PBEsol run on mullite-type Bi2Ga4O9 finished: G (polycrystalline average) = 51.9 GPa, Young's modulus (isotropic average) = 131 GPa, polycrystalline Poisson's ratio ν = 0.266, C11 = 125 GPa, C12 = 69.0 GPa, C13 = 55.2 GPa
r²SCAN0 run on Sn2P2S6 (Pc) (remark: it relaxed far from the starting structure) finished: lattice parameter a = 6.581 angstrom, length of lattice vector b = 7.572 angstrom, unit-cell edge length c = 12.099 angstrom, β angle = 124.02 deg; vs experimental value: a = 9.378, b = 7.488, c = 6.513 Å (ferroelectric monoclinic Pn, Pn setting, x-ray diffraction, on the paper's own axes)
revPBE+D3 run on cubic perovskite cesium lead chloride finished: formation energy from the elements = -1.67 eV atom⁻¹
HSE06 run on chalcopyrite cadmium tin arsenide, after r2SCAN+rVV10 structural relaxation finished: calculated smallest direct band-gap energy E_g,dir = 0.27 eV; vs experimental value: band gap 0.26 eV
LDA run on barium gadolinium niobate (#87) finished: static dielectric constant ε_0 = 45.0; vs experimental value: static permittivity 40 (Hakki-Coleman resonator)
HSE06, corrected for spin-orbit coupling run on Ba2YInTe5 (#36) finished: calculated VBM–CBM gap = 1.20 eV; vs experimental value: band gap 1.36 eV (powder, diffuse reflectance)
revPBE+D3 run on CsCl-type NiGa finished: cell volume per atom = 11.8 Å³/atom; vs experimental value: volume 12.02 Å³/atom (diffraction)
rVV10 run on chalcopyrite AgAlSe2 (I-42d) finished: lattice parameter a = 6.071 angstrom, unit-cell edge length c = 11.108 angstrom; vs experimental value: a = 5.968 Å
HISS run on double perovskite barium magnesium tungstate, structure from r2SCAN relaxation finished: calculated VBM–CBM gap = 5.03 eV
r²SCAN with independent particles and HSE06's gap, where absorption reaches 1 per μm run on pyrochlore yttrium dititanate, structure from r2SCAN relaxation finished: calculated optical band gap energy = 4.52 eV
AM05 run on Si2ON2 (Cmc21) finished: lattice parameter a = 8.932 angstrom, length of lattice vector b = 5.525 angstrom, unit-cell edge length c = 4.872 angstrom; vs experimental value: a = 8.872, b = 5.492, c = 4.849 Å (diffraction, on the paper's own axes)
G0W0 from HSE06 run on tetragonal bismuth oxychloride, after r2SCAN+rVV10 structural relaxation finished: calculated VBM–CBM gap = 4.26 eV; vs experimental value: band gap 3.2 eV (approximate value)
rVV10 run on La2Zr2O7 (Fd-3m) finished: formation energy from the elements = -3.73 eV atom⁻¹; vs experimental value: formation enthalpy -4102 kJ/mol (powder, 298 K, high-temperature oxide melt drop solution calorimetry)
r²SCAN+D4 run on Bi2Ge3O9 (#176) finished: lattice parameter a = 6.971 angstrom, unit-cell edge length c = 9.833 angstrom; vs experimental value: a = 7.006, c = 9.786 Å (diffraction)
AM05 run on LaCoGe3 (#107) finished: local spin moment on Co = 0.00 μB
r²SCAN0 run on magnesium indium sulfide (#74), structure from r2SCAN relaxation finished: calculated smallest direct band-gap energy E_g,dir = 2.96 eV